PBE+D3(BJ) predicts that Mo2WNbS8 (P3m1, no. 156) ((0001) in-plane biaxial strain of +2%) has a calculated band gap of 0.00 eV.
WC gives a nanosheet of nickel dioxide an E_vac − E_VBM of 8.12 eV.
Tersoff (force field) gives SiO2 (Fd-3m) (+1% biaxial strain in the (111) plane, other dimensions held) a wavenumber of the lowest-lying optical phonon at the Brillouin zone centre (negative if imaginary) of -247.2 cm-1.
GW (G0W0 from PBE) predicts that MgO (P42/mnm) has a calculated band gap of 5.88 eV. Experimentally, MgO (Fm-3m) has a band gap of 7.7 eV (approximate).
WC gives Zn3LaC2 (P6/mmm, no. 191) (remark: doubtful) a N(E) within ~0.2 eV of EF of 0.354 states/eV per atom.
PBE+D3(BJ) predicts that lithium hydroxide (P4/nmm, no. 129) (-1.6% [110] uniaxial strain) has a wavenumber of the lowest-lying optical phonon at the Brillouin zone centre (negative if imaginary) of 286.8 cm-1, a one-third of the trace of the high-frequency dielectric tensor of 2.374 and a mean long-wavelength refractive index of 1.541. In experiments on unstrained LiOH (P4/nmm), the refractive index is 1.464 (at 589 nm).
rSCAN gives InB7N8 (Amm2, no. 38) (at a pressure of 2 GPa) a calculated direct gap Eg,dir of 1.036 eV.
rVV10 gives boron nitride (P63/mmc, no. 194) ((0001) in-plane biaxial strain of +2%) (remark: without LO-TO splitting) a highest-frequency Γ mode without LO–TO splitting of 1221 cm-1. In experiments on unstrained BN (hexagonal layered (h-BN), P63/mmc), the highest zone-centre phonon is 1365 cm⁻¹ (powder, Raman spectroscopy).
PET-OMAD-S (machine-learned potential) gives TaTiSi2 (P-6m2, no. 187) a wavenumber of the lowest-lying optical phonon at the Brillouin zone centre (negative if imaginary) of 145.4 cm-1.
RPBE gives SnCu2Ag (P-6m2, no. 187) (remark: doubtful: it includes the strain energy of another functional's geometry) a formation enthalpy of 0.31 eV atom⁻¹.
r2SCAN+D3(BJ) predicts that ordered GaSe0.5S0.5 (R3m, no. 160) (strained +3.38% in shear between [1-100] and [0001]) has a hole eff. mass (directional harmonic avg.) of 0.393 m_0, an E_strained − E_unstrained of 0.932 meV per atom and a shearing stress of 0.396 GPa.
PBEsol predicts that ScMgS2I (I-4m2, no. 119) has a hole eff. mass (directional harmonic avg.) of 1.030 m_0, a G_Hill of 13.96 GPa, a Hill-averaged Young's modulus of 38.48 GPa, a C11 of 60.58 GPa and a C12 of 43.22 GPa.